FeO8RuSr4 (Cmmm), neutral oxygen vacancy defect (next to 1 Ru), 28-atom supercell, referenced to the pure elements | HSE06 (remark: doubtful: it includes the strain energy of another functional's geometry) | formation enthalpy: 3.86 eV
Ir4Pt5 (I4/mmm), (100) slab, 8.2 Å thick layer | v2-sregTM | E_vac − EF: 5.19 eV
BaMg3 (P63/mmc) | r2SCAN | volume per atom: 34.4 Å3/atom
CrLaS3 (Pnma), (001) slab, 6.5 Å thick layer | HISS | highest spin magnetic moment among all atomic sites: 3.065 μB
Ti4NbMo3C4 (R3m), neutral Mo-on-Ti antisite (site 1 of 2), 24-atom cell, from the pure elements | PET-OMAD-S (machine-learned potential) | formation enthalpy: 1.09 eV
Al2Cs2O9P2 (P-1), neutral phosphorus vacancy defect, 45-atom supercell | BLYP | calculated maximum gap around the Fermi energy: 2.643 eV | calculated energy gap between occupied and unoccupied states: 1.089 eV
AuCu3-type Sn3U, (111) slab, 7.9 Å thick layer | PBEsol (remark: not the ground state; doubtful) | calculated VBM–CBM gap: 0.00 eV; vs experimental value: bulk Sn3U (Pm-3m): band gap = 0 eV (a metal, no gap)
Cr7Nb6 (R-3m), (10-11) slab, 12.5 Å thick layer | HSE06 | DOS within ~0.2 eV of EF: 0.669 states/eV per atom
Pb4S5Sn (I4/m), (110) slab, 6.6 Å thick layer | EV93 | E_vac − E_VBM: 3.71 eV
AgCu3Se8Y4 (P3m1) | PBEsol | conduction-band effective mass: 0.69 m_0
AlAsGa2Se3 (Cm), aluminum-site mercury, on 1 of 6 sublattice sites | HSE06 (remark: doubtful: the run may have ended in a false, metastable or unconverged electronic or spin state) | calculated maximum gap around the Fermi energy: 0.949 eV | highest spin magnetic moment among all atomic sites: 0.160 μB
CoIr2Sc3Sn3 (P-62m), neutral scandium vacancy defect, 27-atom supercell, referenced to the pure elements | r²SCAN+rVV10 (remark: doubtful: it includes the strain energy of another functional's geometry) | formation enthalpy: 4.27 eV
CsKNa2Se2 (P21/m) | HSE06 | volume per atom: 31.7 Å3/atom
Ag6Ca5Sr (P2/m), neutral calcium vacancy defect (site 1 of 3), 24-atom supercell | PBEsol | DOS within ~0.4 eV of EF: 0.611 states/eV per atom
O12Ti6W (R-3), (10-11) slab, 11.3 Å thick layer | r²SCAN+D3(BJ) | total magnetic moment per atom: 0.11 μB/atom
Ni2AuIn2 (P3m1), neutral Ni vacancy (next to 4 Au, 4 In and 3 Ni), 30-atom cell, from the pure elements | PBEsol | formation enthalpy: 0.58 eV
Co3Cu3Te8 (R-3m), neutral copper antisite on the tellurium site (next to 2 Co and 2 Cu), 28-atom supercell | MS-B86bl | DOS within ~0.4 eV of EF: 0.411 states/eV per atom
Cr3Si-type AlNb3, niobium-site yttrium, on 1 of 24 sublattice sites | r2SCAN | lattice parameter along the a axis: 5.219 Å | ⟨dNN⟩ (dopant site, 14-fold coordination): 3.127 Å | lattice volume change on a per-atom basis: 2.072 %
AuY2 (Pnma), gold-site palladium, on 1 of 8 sublattice sites | HSE12 | DOS within ~0.4 eV of EF: 0.605 states/eV per atom
Al3Ga2NiSc3 (P31m), gallium-site mercury, on 1 of 6 sublattice sites | BLYP (remark: doubtful: it includes the strain energy of another functional's geometry) | energy of substitution: 0.33 eV
delafossite AgInO2 (R-3m), Bi substituting for Ag, 1 in 7 | r2SCAN | lattice parameter along the a axis: 3.284 Å | c-axis length: 19.30 Å | ⟨dNN⟩ (dopant site, 2-fold coordination): 2.286 Å | lattice volume change on a per-atom basis: 1.821 %
O2Pa (Fm-3m), (110) slab, 9.5 Å thick layer | HISS | E_vac − EF: 2.15 eV
Co2NiY3 (P4/mmm), (110) slab, 9.4 Å thick layer | r2SCAN | calculated VBM–CBM gap: 0.00 eV
Cu5LaY4 (P4/mmm), yttrium-site lutetium (site 2 of 2), on 1 of 16 sublattice sites | PBEsol | energy of substitution: -0.06 eV